Computed values

## NaInTe2 in I4/mcm, no. 140
PET-MAD-S 1.6 (machine-learned potential) results
formation enthalpy: -0.76 eV per atom

## GaAlN2 in P3m1, no. 156, point defect Pb_Ga (site 1 of 2), site fraction 1/8
DFT-PBE results
remark: doubtful: it includes the strain energy of another functional's geometry
energy of substitution: 4.36 eV

## AlB4P5 in Cm, no. 8, neutral point defect V_B (site 3 of 4), vs. pure elements, 30 atoms/cell
DFT-PBE results
defect formation enthalpy ΔH_f: 3.12 eV

## (110) tetragonal molybdenum monoboride surface, 6.6-Å-thick slab
DFT (LDA) results
workfunction: 5.21 eV

## Al2AsP in P-4m2, no. 115
GW (G0W0@PBE) results
calculated E_g: 1.84 eV

## rock-salt TiN in Fm-3m, (001) surface, 10.5 Å film
vdW-DF-C09 results
DOS within ~0.2 eV of E_F: 0.406 states/eV per atom

## NiAl in R-3m
MACE-MPA-0 (machine-learned potential) results
average volume per atom: 12.0 A^3/atom
observed: NiAl (Pm-3m): volume = 11.96 Å³/atom (diffraction)

## Sc2YAlSi4O14 in C2, no. 5
SevenNet-l3i5+D3(BJ) (machine-learned potential) results
formation enthalpy: -3.13 eV per atom

## (11-20) AgCrSeTe surface in R3m, no. 160, 7.5-Å-thick slab
DFT (LDA) results
net magnetization: 0.75 μB/atom

## Ag3Sn in Pmmn, no. 59
DFT-PBEsol results
unit cell dimension a: 4.785 Å
lattice parameter b: 5.925 Å
length of lattice vector c: 5.119 Å
density: 10.12 g/cm^3
⟨d_NN⟩: 2.919 Å
shortest interatomic distance: 2.912 Å
observed: a = 2.99, c = 4.81 Å (on the paper's own axes), density = 9.83 g/cm³ (aged filings)

## (100) GeSi5 surface in Imm2, no. 44, 7.7 Å film with H-terminated surfaces
MACE-MPA-0 (machine-learned potential) results
E_surf with the bulk solid and H2 molecules as reference states: 0.070 J m⁻²

## (010) HgZn3S4 surface in Cm, no. 8, 9.8-Å-thick slab
PBEsol+D3(BJ) results
calculated E_g: 1.99 eV

## FeCu3 in P4/mmm, no. 123
SevenNet-l3i5 (machine-learned potential) results
formation enthalpy: 0.07 eV per atom

## SrCu2O3 in Pmmn, no. 59, point defect La_Sr, site fraction 1/8
PET-OMAD-S (machine-learned potential) results
energy of substitution: -0.01 eV

## (100) In3Al2As2Sb3 surface in Imm2, no. 44, 8.9-Å-thick slab
DFT (LDA) results
calculated min. direct gap: 0.640 eV

## InGaN2 in Pmc21, (010) surface, 5.9 Å film
DFT (LDA) results
ionization potential (IP): 5.51 eV

## NaAlSi, (100) film, about 8 Å thick, with Tl for the outermost Al
DFT (LDA) results
remark: doubtful
DOS within ~0.2 eV of E_F: 0.373 states/eV per atom

## (100) PtIrSi2 surface in Pmn21, no. 31, 7.1-Å-thick slab
PBE+rVV10L results
remark: doubtful: it includes the strain energy of another functional's geometry
surface energy per unit area: 2.26 J m⁻²

## hexagonal lithium peroxide, point defect S_O, site fraction 1/16
revTPSS results
remark: doubtful: it includes the strain energy of another functional's geometry
energy of substitution: 1.66 eV

## Ge3SSeTe in P3m1, no. 156, neutral point defect Te_Se, vs. pure elements, 24 atoms/cell
PET-OMat-S (machine-learned potential) results
defect formation enthalpy ΔH_f: 0.34 eV

## molybdomenite (lead selenite), (001) surface, 6.4-Å-thick slab
HSE06@PBE results
electron affinity: 2.00 eV

## (11-20) CoNiCu surface in P3m1, no. 156, 4.9-Å-thick slab
DFT-PBEsol results
DOS within ~0.2 eV of E_F: 1.142 states/eV per atom
spin polarization ratio near the Fermi energy: -68.37 %
largest local spin magnetic moment μ_spin: 1.916 μB

## (010) GeSi3C4 surface in Cm, no. 8, 4.3-Å-thick slab
DFT-PBE results
ionization potential (IP): 4.71 eV

## Al2O3 in R3m, (11-20) surface, 9.1 Å film
DFT (LDA) results
remark: doubtful: it includes the strain energy of another functional's geometry
surface energy per unit area: 2.16 J m⁻²
observed: Al2O3 (phase not stated): mean surface energy = 0.905 J/m² (face)

## (100) GeSiO4 surface in Pmn21, no. 31, 5.6-Å-thick slab
PBE0@PBE results
ionization potential (IP): 9.80 eV

## Hg7SeSTe5 in Cm, no. 8
MACE-MPA-0+D3(BJ) (machine-learned potential) results
polycrystalline shear modulus in the Voigt-Reuss-Hill approximation: 11.68 GPa
Hill-averaged Young's modulus: 31.83 GPa
maximum zone-centre phonon frequency ω_max of the modelled cell: 224.3 cm⁻¹
enthalpy of mixing ΔH_mix from the Cm end members Hg7S2Te5 and Hg7Se2Te5: -0.212 meV per atom
ν_H: 0.363
longitudinal sound velocity v_l (polycrystalline): 2.653 km s⁻¹

## Pt6GaBi in P4/mmm, no. 123, point defect Zn_Ga, site fraction 1/4
DFT-PBE results
DOS within ~0.4 eV of E_F: 0.522 states/eV per atom

## HfSn3S8 in R-3m, no. 166, point defect In_Sn, site fraction 1/6
DFT-r2SCAN results
unit cell dimension a: 7.415 Å
length of lattice vector c: 18.15 Å
avg. dopant–NN distance (6 neighbors): 2.634 Å
change in average atomic volume: 0.293 %

## (100) MnVO4 surface in Cmmm, no. 65, 12.6-Å-thick slab
DFT (LDA) results
remark: doubtful: it includes the strain energy of another functional's geometry
surface energy per unit area: 1.18 J m⁻²

## alpha-cristobalite SiO2 in P41212, (100) surface, 5.0 Å film
DFT-HSE06 results
calculated E_g: 7.59 eV
observed: bulk SiO2 (quartz, P3121): band gap = 9.0 eV (approximate)

## Mo3SSe4Te in Cm
PBE+D3(BJ) results
unit cell dimension a: 12.93 Å
lattice parameter b: 3.295 Å
length of lattice vector c: 9.955 Å
density: 7.035 g/cm^3
⟨d_NN⟩: 2.502 Å
cell angle beta (conventional cell): 121.8 degrees

## Sn2GeSi in R3m, In substituting for Ge, 25% In
DFT (LDA) results
DOS within ~0.4 eV of E_F: 0.197 states/eV per atom